hexagonal ScTi$_{6}$Ta intermetallic (space group P$\bar{6}$m2) was studied in PBEsol, where its volume equals 17 Å³ per atom.
Within PBEsol, Mg6Sb3As (space group R-3m) (at 4 GPa) is found to have a volume of 25 Å³ per atom.
Within r²SCAN, alpha-GeTe (space group R3m) (-0.8% biaxial strain in the (11-20) plane) is found to have a volume of 27 Å³ per atom. In the lab, unstrained GeTe (Fm-3m) shows a volume of 26.81 Å³/atom (diffraction).
monoclinic ordered Hf$_{0.25}$Zr$_{0.25}$Ti$_{0.5}$Si$_{0.5}$Ge$_{0.5}$ (space group Pm) was studied in PBE, where its volume equals 17 Å³ per atom.